Computed values

Formula; Space group; Case; Method; Atomic volume [Å^3/atom]; observed
ZnAl₂Se₄; I-42m; biaxially strained by -1% in the (110) plane; PBEsol+U; 23.0; unstrained ZnAl2Se4 (I-4): volume = 23.58 Å³/atom (diffraction)